Computed values

* Cs2KAl3Bi3H3 in No. 146: PBEsol (remark: doubtful) static εr 13
* α-NaAlO2 in No. 166: MS-B86bl heat of formation -2.5 eV atom⁻¹ [experimental value: NaAlO2 (Pna21): formation enthalpy = -1136 kJ/mol (298 K)]
* TaNbFe in No. 74: LDA (remark: doubtful: it includes the strain energy of another functional's geometry) heat of formation 0.0 eV atom⁻¹
* HfZn3 in P4/mmm: LDA (remark: doubtful) Fermi-surface average of vF 6.537 10⁵ m/s
* TaWRu6 in No. 123: HISS+SOC electronic DOS in a window of about ±0.2 eV centered on the Fermi energy 0.765 states/eV per atom
* InAl4Sb5 in I-4: PET-OMAD-S (machine-learned potential) heat of formation -0.1 eV atom⁻¹
* Cd2Zn3S2Se3 in No. 160, (11-20) in-plane biaxial strain of -1%: r2SCAN lowest Γ-point phonon frequency excluding acoustic modes (imaginary reported as negative) 28.38 1/cm
* Hf2SnS5Se in No. 156: r²SCAN+D3(BJ) a-axis lattice constant 3.659 Å, unit-cell parameter c 17.86 Å, D_calc 5.731 g/cc, average nearest-neighbor distance 2.564 Å
* K2Ba2BiSb in No. 115, (2,2) superlattice: r2SCAN heat of formation -0.9 eV atom⁻¹
* CsKAg2Te2 in No. 164: r2SCAN incompressibility 26 GPa
* LaScPt2 in Amm2, on the lattice of LaYPt2: PBEsol (remark: without LO-TO splitting) highest Γ-point phonon frequency 156 1/cm
* Hg2SiS4 in No. 121: PBEsol incompressibility 35 GPa
* HgCdC4N4S4 in I-4, -3% uniaxial strain along [100]: SCAN0 calculated minimum vertical band gap 4.635 eV [experimental value: unstrained HgCdC4N4S4 (I-4): band gap = 3.27 eV]
* CdAlNO in No. 26, in the unit cell of ZnAlNO: AM05 mean electronic dielectric constant ε∞ 4.841, static refractive index n(0) averaged over directions 2.200
* Pb3GeS3Se in No. 47, in the unit cell of SnPb3S3Se: PBEsol (remark: without LO-TO splitting) highest Γ-point phonon frequency 193 1/cm
* TiAg3 in No. 194, (0001) in-plane biaxial strain of +1%: r²SCAN-L (remark: doubtful) mean atomic volume 18 Å3/atom
* Mg3HgS4 in No. 65: PBEsol (remark: doubtful: two programs disagree under PBEsol) lowest Γ-point phonon frequency excluding acoustic modes (imaginary reported as negative) 11.69 1/cm
* ZnAs in Pbca, at 12 GPa: mBJ (remark: doubtful) calculated minimum vertical band gap 1.645 eV
* Si3CGe2 in I-4m2: PBEsol (remark: without LO-TO splitting) highest Γ-point phonon frequency 570 1/cm
* MgZr3N in Pm-3m: r²SCAN+SOC heat of formation -0.8 eV atom⁻¹
* LT-TiPtGe, uniaxial strain ε = -1% along [111]: LDA calculated minimum vertical band gap 1.778 eV
* Sr2N2Cl in No. 15: r2SCAN (remark: without LO-TO splitting) highest Γ-point phonon frequency 1265 1/cm
* Cs5K3S2Se2 in Cm, +1.2% uniaxial strain along [100]: r2SCAN static εr 7
* Cu4In in No. 87: PBEsol electronic DOS in a window of about ±0.4 eV centered on the Fermi energy 0.299 states/eV per atom, largest normal-mode wavenumber at the simulation cell's Brillouin-zone center 205.3 1/cm
* CuHg2GaTe3S in No. 8: HSE06 mh* (harmonic average over directions) 0.143 m₀, ΔE_mix vs. I-42m CuHg2GaTe4 and I-42m CuHg2GaS4 20.88 meV/atom
* MgZnO2 in No. 160, uniaxial strain ε = -3% along [11-20]: PET-OMat-S+D3(BJ) (machine-learned potential) Tr(κL)/3 at 300 K 42.51 W/m-K, in-plane (⊥ c) lattice thermal conductivity at 300 K 48.49 W/m-K, c-axis phonon thermal conductivity κph at T = 300 K 30.54 W/m-K, isotopically pure lattice thermal conductivity κ_pure at 300 K, averaged over x, y and z 46.45 W/m-K
* Ag2GaAlO4 in No. 58: PBEsol incompressibility 163 GPa
* Al3Ga2As5 in No. 44: PET-OMAD-S (machine-learned potential) mean atomic volume 23 Å3/atom
* LuNbO4 in No. 13: r²SCAN+D3(BJ) heat of formation -3.5 eV atom⁻¹
* CsNO2 in No. 38: PBEsol+D3 heat of formation -1.1 eV atom⁻¹ [experimental value: CsNO2 (Pm-3m): formation enthalpy = -85 kcal/mol, or -0.921 eV/atom (298 K)]
* Li6NCl3 in No. 164: PBEsol+D3(BJ) mean atomic volume 13 Å3/atom
* NaO2Cl in No. 15: HSE06 lowest Γ-point phonon frequency excluding acoustic modes (imaginary reported as negative) 72.74 1/cm